Experiment gives Ca2Ta2O7 (Fd-3m) a = 10.42 Å (pyrochlore). When cubic pyrochlore Ca2Ta2O7 is calculated with r2SCAN, the lattice constant a is 10.45 Å, the density is 6.445 g/cm³ and the mean distance to the nearest neighbour is 2.055 Å. When C16H8Br2N2O2 (P21/c) is measured, a = 13.794, b = 4.462, c = 11.963 Å (single crystal, 298 K, single-crystal X-ray diffraction, on the paper's own axes). We ran HSE06+D3 on C16H8Br2N2O2 (space group P21/c) and found that its lattice constant a is 13.74 Å, its lattice constant b is 4.526 Å, its lattice constant c is 11.88 Å, its density is 2.013 g/cm³, its mean distance to the nearest neighbour is 1.225 Å and its β of the conventional cell is 110.3 °. When Al7P6Sb (space group No. 8) (at 0.5 GPa) is calculated with r2SCAN, the lattice constant a is 13.03 Å, the lattice constant b is 3.931 Å, the lattice constant c is 11.79 Å, the density is 2.745 g/cm³, the mean distance to the nearest neighbour is 2.382 Å and the shortest distance from Sb to its first shell of neighbours is 2.581 Å. When Ca3SnHf2O9 (space group P4/mmm) (at 1.5 GPa) is calculated with r2SCAN, the lattice constant a is 4.049 Å, the lattice constant c is 12.09 Å, the density is 6.197 g/cm³, the mean distance to the nearest neighbour is 2.181 Å and the mean distance from the Ca site to its 12 nearest neighbours is 2.859 Å.